crystal & symmetry & system & experimental value & method & remark & result \\
\hline
HfGeSi$_{2}$O$_{8}$ & P3 & - & - & DFT-r2SCAN & - & calculated VBM–CBM gap 5.23 eV \\
Ba$_{2}$CaCu$_{2}$Tl$_{2}$O$_{8}$ & I4/mmm & +2.4% [100] uniaxial strain & unstrained Ba2CaCu2Tl2O8 (I4/mmm): volume = 14.52 Å³/atom (diffraction) & DFT-PBEsol & - & volume per atom 14.6 Å3/atom \\
Cu$_{2}$ZnSiS$_{4}$ & Pc & -1.5% [100] uniaxial strain & unstrained Cu2ZnSiS4 (Pmn21): volume = 18.26 Å³/atom (296 K, diffraction) & DFT-r2SCAN & - & volume per atom 17.8 Å3/atom \\
Sc$_{3}$Se$_{2}$S$_{2}$ & C2/m & +2% [010] uniaxial strain & - & DFT-PBEsol & - & volume per atom 21.7 Å3/atom \\
AuSi$_{4}$Sb$_{2}$ & C2/m & - & - & HSE03+SOC & - & D(E) averaged from about 0.2 eV below to about 0.2 eV above E$_{F}$ 0.257 states/eV per atom \\
Mg$_{4}$SiGeO$_{8}$ & F$\bar{4}$3m & +0.75% equibiaxial strain in (001) & - & HSE12s & - & calculated VBM–CBM gap 6.31 eV \\
Ag$_{15}$P$_{4}$S$_{16}$Cl$_{3}$ & I$\bar{4}$3d & -3% equibiaxial strain in (110) & unstrained Ag15P4S16Cl3 (I-43d): volume = 21.49 Å³/atom (diffraction) & DFT-r2SCAN & doubtful: the cells may differ in a second way, such as a distortion that only some of them made, so their differences needn't come from the stated change & volume per atom 21.3 Å3/atom \\
RhFe$_{7}$ & Fm$\bar{3}$m & using the RhNi$_{7}$ cell parameters & - & r²SCAN-L & - & D(E) averaged from about 0.2 eV below to about 0.2 eV above E$_{F}$ 1.283 states/eV per atom; near-E$_{F}$ spin polarization -26.58 %; largest local magnetic moment (spin contribution) 2.654 μ_B \\
SrAgAs & I4$_{1}$md & - & SrAgAs (P63/mmc): Debye temperature = 220 K (single crystal, calorimetric, low-temperature Cp/T fit with T^3 and T^5 terms) & DFT-PBEsol & - & transverse sound velocity v$_{t}$ of the polycrystalline aggregate 2.083 km/s; Debye characteristic temperature from elastic data 238.1 K \\
HfMn$_{2}$P$_{2}$ & I4/mmm & - & - & SevenNet-0 (machine-learned potential) & - & bulk modulus B 178 GPa \\
Fe & Fm-3m & +1.5% uniaxial strain along [111] & - & WC & - & D(E) averaged from about 0.2 eV below to about 0.2 eV above E$_{F}$ 1.628 states/eV per atom; mean Fermi speed 3.745 10⁵ m/s; near-E$_{F}$ spin polarization -9.24 % \\
B$_{3}$Al$_{5}$As$_{3}$Sb$_{5}$ & R3m & - & - & PET-OMat-S (machine-learned potential) & - & volume per atom 23.4 Å3/atom \\
Cu4Ag2Al9 & C2/m & - & - & N12 & - & D(E) averaged from about 0.4 eV below to about 0.4 eV above E$_{F}$ 0.330 states/eV per atom \\
HfCoNiSi3 & R3m & +1.5% biaxial strain in the (0001) plane, other dimensions held & - & DFT-r2SCAN & - & average nearest-neighbour interatomic distance 2.366 angstrom; shortest bond length from Co to its first coordination sphere 2.352 angstrom; distance from cobalt to the furthest atom in its first coordination sphere 2.553 angstrom \\
Lu$_{3}$AlO$_{6}$ & R3 & under 9 GPa pressure & - & PBE0@PBE & - & calculated lowest direct bandgap 7.331 eV \\
H$_{6}$SeSBr$_{2}$ & R3m & +1% equibiaxial strain in (0001) & - & r²SCAN+D3(BJ) & doubtful: it relaxed to a cell whose proportions differ from the given one's by over 8% & volume per atom 15.6 Å3/atom \\